lanthanum rhodium palladium arsenide La₂Rh₄PdAs₃ (P4̄m2); r2SCAN; ρ 9.13 g/cm³
SrCa2Pd (Pnma); r2SCAN; shortest Ca–Pd bond length 2.97 Å; shortest Sr–Pd bond length 3.06 Å
UH₂Cl₂ (R3̄m); r2SCAN+rVV10; U 6d orbital occupancy per atom 2.3; U 5f orbital occupancy per atom 2.9; VBM-referenced center of mass of the occupied U 5f partial DOS -1.02 eV; H 1s orbital occupancy per atom 0.9; VBM-referenced center of mass of the occupied H 1s partial DOS -4.03 eV; Cl 3p orbital occupancy per atom 5.2
BaCu2Ag (R-3m); r2SCAN; CIELAB lightness 77; CIELAB a* 7; CIELAB b* (+ yellow, − blue) 1; colour coordinate C* (CIELAB) 7
lanthanum cobalt rhodium germanide LaCoRhGe₂ (I4̄m2); r2SCAN; mean Bader basin volume V_Bader of La 21.1 Å^3; mean Bader basin volume V_Bader of Co 14.2 Å^3; mean Bader basin volume V_Bader of Rh 19.3 Å^3; mean Bader basin volume V_Bader of Ge 18.2 Å^3
C2H3CuN4S (P21/c); r2SCAN+rVV10; Cu 3d orbital occupancy per atom 9.7; VBM-referenced center of mass of the occupied Cu 3d partial DOS -1.13 eV; C 2p orbital occupancy per atom 2.5; VBM-referenced center of mass of the occupied C 2p partial DOS -6.82 eV; N 2p orbital occupancy per atom 2.9; VBM-referenced center of mass of the occupied N 2p partial DOS -6.16 eV
Y4GeTe3 (I4/mmm); r2SCAN+rVV10; CIELAB lightness 62; CIELAB a* 0.00; CIELAB b* (+ yellow, − blue) -1; colour coordinate C* (CIELAB) 1
BiSe2 (C2/m); r2SCAN+rVV10; Pugh ratio (K/G) 2.04; longitudinal elastic wave velocity (v_l) 2.65 km/s; sound velocity v_T (shear mode) 1.44 km/s; average acoustic velocity 1.61 km/s; θ_D 158 K; amorphous limit of the lattice thermal conductivity 0.34 W/mK
Ta4Rh5Ir4 (I4/m); r2SCAN; mean imaginary dielectric constant ε₂ due to interband transitions at wavelengths of 800 to 2500 nm 53
BaAg₄In intermetallic (F4̄3m); r2SCAN; main component V_zz of the EFG tensor at Ba 0.00 ×10²¹ V/m²; main component V_zz of the EFG tensor at Ag -8.52 ×10²¹ V/m²; electric field gradient asymmetry η at the silver nucleus 0.00; main component V_zz of the EFG tensor at In 0.00 ×10²¹ V/m²
Hf₂ZrMn₉ intermetallic (R3̄m); r2SCAN; unsigned on-site spin magnetic moment (Hf, w/ SOC) 0.19 μ_B
YCuIn₄ intermetallic (Cmcm); r2SCAN; mean net atomic charge of Y from Bader analysis 1.57 e; mean net atomic charge of Cu from Bader analysis -0.53 e; mean net atomic charge of In from Bader analysis -0.26 e
cesium promethium terbium oxide Cs₂PmTbO₄ (P2/m); r2SCAN; conduction-band density-of-states effective mass 0.55 m_0; conduction-band effective DOS at room temperature 1e+19 per cm³; energy offset of the second conduction band from the first 0.15 eV; hole effective mass 2.3 m_0; hole DOS effective mass 5.0 m_0; hole effective density of states (Nv) at room temperature 2.8e+20 per cm³
CeCuOS (P4/nmm); r2SCAN; cell volume per atom 16.4 Å³/atom; vs measured: volume 16.06 Å³/atom (diffraction)
KLi₂SbS₄ (I4̄2m); r2SCAN; mean net atomic charge of K from Bader analysis 0.83 e; mean net atomic charge of Li from Bader analysis 0.90 e; mean net atomic charge of Sb from Bader analysis 1.68 e; mean net atomic charge of S from Bader analysis -1.08 e
MnPtCu2 (P4/mmm); r2SCAN; mean net atomic charge of Mn from Bader analysis 0.90 e; mean net atomic charge of Pt from Bader analysis -0.99 e; mean net atomic charge of Cu from Bader analysis 0.05 e
double perovskite La₂CoIrO₆; r2SCAN+U; mean Bader basin volume V_Bader of La 17.4 Å^3; mean Bader basin volume V_Bader of Co 8.6 Å^3; mean Bader basin volume V_Bader of Ir 12.0 Å^3; mean Bader basin volume V_Bader of O 11.7 Å^3
SrPt2SbAs (P4/nmm); r2SCAN; cell volume per atom 21.7 Å³/atom
europium gold germanide EuAuGe (Imm2); r2SCAN; CIELAB lightness 75; CIELAB a* -2; CIELAB b* (+ yellow, − blue) -1; colour coordinate C* (CIELAB) 2
magnesium indium nitride Mg₂InN (P6₃/mmc); r2SCAN; density of states at the Fermi level 0.26 per eV per atom
La₄Ni₃Bi₈ intermetallic (P4̄m2); r2SCAN+rVV10; Fermi-level DOS including spin-orbit effects 0.61 per eV per atom
iron iodine boracite (R3c); r2SCAN+U; unsigned on-site spin magnetic moment (Fe, w/ SOC) 3.40 μ_B
C₁₃H₁₃ClO₅ (C2); r2SCAN+rVV10; formation energy per atom -0.36 eV/atom
calcium zirconium oxide Ca₂Zr₃O₈ (C2/m); r2SCAN+SOC; SOC-induced valence-band spin splitting 0.00 meV; k-linear spin-splitting coefficient of the valence band 0.00 eV Å; CB spin splitting 0.00 meV; conduction-band spin-splitting coefficient α 0.00 eV Å
zinc gallium chromium telluride Zn₂GaCr₃Te₈ (R3̄m); r2SCAN+rVV10; shortest Zn–Te bond length 2.63 Å; shortest Cr–Te bond length 2.73 Å; shortest Ga–Te bond length 2.79 Å
Ti₃TaPd intermetallic (C2/m); r2SCAN; maximum local spin magnetic moment μ_spin within a sphere 0.47 μ_B
MgPd₂Zn₁₀ intermetallic (Fmmm); r2SCAN; cell volume per atom 15.3 Å³/atom
ZrPdAl intermetallic (Pnma); r2SCAN; magnetic moment 0.20 μB/atom
yttrium iridium oxide Y₆IrO₁₂ (R3̄); GW (G₀W₀@r2SCAN); computed min. direct gap 2.15 eV; Z_VBM 0.72; quasiparticle renormalization factor Z at the CBM 0.71
C₄H₄N₆S₄Zn (P2₁2₁2₁); r2SCAN+rVV10 shifted to the HSE06 gap; long-wavelength refractive index 1.97; high-frequency dielectric constant ε_∞ 3.90; refractive index at 589 nm 2.04; long-wavelength birefringence 0.080; birefringence at a wavelength of 589 nm 0.102; Abbe no. 21
strontium manganese sulfide Sr₂MnS₃ (Pnma); r2SCAN; conduction-band density-of-states effective mass 0.77 m_0; conduction-band effective DOS at room temperature 1.7e+19 per cm³; separation between the lowest conduction band and the next one of the same spin 0.06 eV; hole effective mass 5.6 m_0; hole DOS effective mass 3.9 m_0; hole effective density of states (Nv) at room temperature 1.9e+20 per cm³
potassium strontium neptunium oxide K₂Sr₂NpO₆ (C2/m), Np-237 Moessbauer spectrometry; r2SCAN; Np isomer shift δ (vs. NpAl₂) -60 mm/s